DFT results

PBEsol predicts that LiPd2 (Fd-3m) has a bulk modulus K of 108 GPa.

PET-OMat-S (machine-learned potential) predicts that hcp Ni (P6₃/mmc) (+1.5% axial strain in the [0001] direction) has a volume per atom of 10.9 Å³/atom. Experiment gives unstrained Ni (Fm-3m) a volume of 10.94 Å³/atom (293 K, diffraction).

rMS-RPBEl predicts that Ba₃Sr₂PbO₆ (C2) (remark: doubtful) has a reciprocal of the direction-averaged inverse hole effective mass of 1.094 m0.

PBEsol gives Hf3Si3N8 (R3) (+3% biaxial strain in the (0001) plane) an a-axis length of 9.428 angstrom, a cell length c of 6.585 angstrom, a density of 7.191 g/cm³, a mean nearest-neighbour distance of 1.812 angstrom, a distance from nitrogen to the closest atom in its first coordination shell of 1.715 angstrom and a longest N–neighbour distance in the first coordination sphere of 1.975 angstrom.

r2SCAN gives Tl₂ZnF₄ (I4/mmm) ((001) biaxial strain, ε = -1%) a volume per atom of 16.5 Å³/atom.

r2SCAN gives TiTa₃ (Fm3̄m) a DOS near EF (about ±0.2 eV) of 1.656 states/eV per atom and a mean Fermi speed of 4.201 10⁵ m/s.

r2SCAN gives Sc₄BiS₃ (I4/mmm) (+1% axial strain in the [110] direction) an a-axis length of 5.496 angstrom, a cell length c of 10.83 angstrom, a density of 4.923 g/cm³, a mean nearest-neighbour distance of 2.639 angstrom, a distance from bismuth to the closest atom in its first coordination shell of 2.748 angstrom and a longest Bi–neighbour distance in the first coordination sphere of 2.907 angstrom.

PBEsol predicts that RbCuSe (P6₃/mmc) has a Hill-averaged shear modulus GH of 23.42 GPa, a polycrystalline Young's modulus (Hill) of 58.56 GPa, a C11 of 96.74 GPa, a C12 of 37.67 GPa and a C13 of 14.08 GPa.